K2PtH4 [I4/mmm, tetragonal], (100) surface, 5.7 Å thick layer | PBE | theoretical band gap 3.11 eV
Zn3AlGaO6 [Pm, monoclinic] | WC (remark: doubtful: it includes the strain energy of another functional's geometry) | formation energy -1.87 eV per atom
CaCl2, (111) slab, thickness ~8 Å, F replacing the outermost Cl atoms | r2SCAN | ionization energy 6.55 eV
SnSiO4 [C2221] | PBE | electron effective mass 0.55 electron masses
α-Co [P63/mmc, hexagonal] | optB88-vdW | density of states within about 0.4 eV of the Fermi level 1.022 states/eV per atom | spin polarisation near the Fermi level -38.89 % | largest spin moment on one atom 1.546 μB; vs experimental value: ordered moment 1.71 μB (powder, for Co)
Pb2SSe [Pmn21, orthorhombic], (100) surface, 6.4 Å thick layer | PBEsol | ionization energy 4.51 eV
Ge3SiO8 [P2/m, monoclinic] | PBE | lattice constant a 4.422 Å | lattice constant b 2.860 Å | lattice constant c 8.869 Å
BaCo2As2 [I4/mmm, tetragonal], (101) surface, 3.7 Å thick layer | SevenNet-0 (machine-learned potential) | surface energy 0.73 J/m²